Computed values

With DFT-PBEsol, we obtain for cubic ZrZn3 (Pm-3m) an elastic constant C44 of 78.59 GPa, a Poisson's ratio (Hill average) of 0.295, a longitudinal speed of sound in a polycrystal of 4.911 km/s, a transverse speed of sound in a polycrystal of 2.648 km/s and an elastic Debye temperature of 348.6 K. With LAK, we obtain for monoclinic RuPdNi2Ge4 (Pm) a density of states within about 0.2 eV of the Fermi level of 0.310 states/eV per atom. Calculations on rhombohedral MgInAlO4 (R3m) (+2% axial strain in the [1-100] direction) with MACE-MPA-0 (machine-learned potential) yield an energy relative to the unstrained cell of 2.292 meV/atom and a uniaxial stress, positive in tension of 3.196 GPa. With MACE-MPA-0 (machine-learned potential), we obtain for tetragonal CaSrTi2O6 (P4mm) (biaxially strained by -3% in the (001) plane) an energy relative to the unstrained cell of 6.602 meV/atom and a mean in-plane stress, positive in tension of -0.689 GPa. Experiment gives unstrained NiFe (P4/mmm) a volume of 11.49 Å³/atom (diffraction). With PET-OMat-S (machine-learned potential), we obtain for tetragonal NiFe (P4mm) (biaxially strained by -1% in the (001) plane) a volume of 11 Å³ per atom. With DFT-PBEsol, we obtain for rhombohedral Na3LiCl3I (R3m) (biaxially strained by +2% in the (0001) plane) a lattice constant a of 4.100 Å, a lattice constant c of 38.99 Å, a density of 2.713 g/cm³, a mean distance to the nearest neighbour of 2.829 Å, a shortest distance from I to its first shell of neighbours of 3.111 Å and a longest distance from I to its first shell of neighbours of 3.111 Å. Calculations on cubic Er3Ni4Sn4 (I-43m) with DFT-PBE yield a formation energy of -0.4 eV per atom. With DFT-PBE, we obtain for hexagonal yttrium monotelluride (YTe) (P-6m2) ((0001) in-plane biaxial strain of +2.25%, no out-of-plane cell relaxation) (remark: without LO-TO splitting) a highest zone-center phonon of 157 cm⁻¹. With AM05, we obtain for cubic KCaZrBiO6 (F-43m) (remark: without LO-TO splitting) a highest zone-center phonon of 800 cm⁻¹. Calculations on Ti5Nb (Pmmm) (+2.4% biaxial strain in the (010) plane) with DFT-PBE yield a density of states within about 0.2 eV of the Fermi level of 1.900 states/eV per atom and a mean in-plane stress, positive in tension of 0.994 GPa. Calculations on monoclinic cobalt monogermanide (C2/m) (biaxially strained by +1.2% in the (001) plane) with DFT-PBE yield a density of states within about 0.2 eV of the Fermi level of 0.584 states/eV per atom. With BLYP, we obtain for tetragonal LiAg2Al (P4/mmm) (biaxially strained by +1% in the (001) plane) a density of states within about 0.2 eV of the Fermi level of 0.284 states/eV per atom, a mean Fermi velocity of 11.27 10⁵ m/s, an energy relative to the unstrained cell of 0.587 meV/atom and a mean in-plane stress, positive in tension of 0.889 GPa. Calculations on rhombohedral InAlN2 (R-3m) (cell parameters taken from ScAlN2) with DFT-PBEsol yield an elastic constant C33 of 554.6 GPa, an elastic constant C44 of 166.3 GPa, a Poisson's ratio (Hill average) of 0.254, a longitudinal speed of sound in a polycrystal of 8.381 km/s, a transverse speed of sound in a polycrystal of 4.813 km/s and an elastic Debye temperature of 744.8 K. Calculations on a 2D slab of Mo2S3Se (+0.5% in-plane biaxial strain) with PET-MAD-S 1.6 (machine-learned potential) yield an energy relative to the unstrained cell of 0.728 meV/atom and a mean in-plane stress, positive in tension of 0.768 N/m. With DFT-PBE, we obtain for rhombohedral potassium nitrate (KNO3) (R32) an energy relative to the Pnma structure of 24.47 meV/atom. In the lab, BiSCl (Pnma) at ambient pressure shows a volume of 25.33 Å³/atom (diffraction). Calculations on demicheleite-(Cl) (bismuth sulfochloride) (pressurized to 3 GPa) with r2SCAN+D3(BJ) yield a volume of 24 Å³ per atom. Calculations on monoclinic ScGaAl6N8 (C2/m) (biaxially strained by -0.75% in the (100) plane) with DFT-PBEsol yield a volume of 9 Å³ per atom. Experimentally, SrRuO3 (Pnma) has a saturation moment per atom of 0.32 μB. With DFT-PBEsol, we obtain for tetragonal SRO (SrRuO3) (I4/mcm) a magnetic moment of 0.3 μB per atom. With DFT-PBE, we obtain for monoclinic WMo4As3P2 (Cm) ((010) in-plane biaxial strain of +2%, no out-of-plane cell relaxation) a calculated band gap of 0.0 eV. Calculations on hexagonal perovskite rubidium nickel chloride (biaxially strained by -2.25% in the (0001) plane) with rev-vdW-DF2+U (remark: doubtful) yield a hole mass (harmonic mean over directions) of 1.278 m_e. Experimentally, Mg3P2 (Pn-3m) has a volume of 20.75 Å³/atom (diffraction). With DFT-r2SCAN, we obtain for Mg3P2 (Pn-3m) a volume of 21 Å³ per atom. As measured, unstrained WO3 (P21/c) has a volume of 13.24 Å³/atom (diffraction). With DFT-PBE, we obtain for orthorhombic tungsten trioxide (WO3) (Cmcm) (+2.4% axial strain in the [001] direction) a volume of 15 Å³ per atom. Calculations on hexagonal AgHgIn6 (P-6m2) (biaxially strained by -1.5% in the (0001) plane) with DFT-PBE yield a density of states within about 0.2 eV of the Fermi level of 0.418 states/eV per atom, an energy relative to the unstrained cell of 2.383 meV/atom and a mean in-plane stress, positive in tension of -0.860 GPa. With DFT-r2SCAN, we obtain for monoclinic Y2GeSiO7 (Cm) (remark: doubtful: it includes the strain energy of another functional's geometry) a formation energy of -3.1 eV per atom.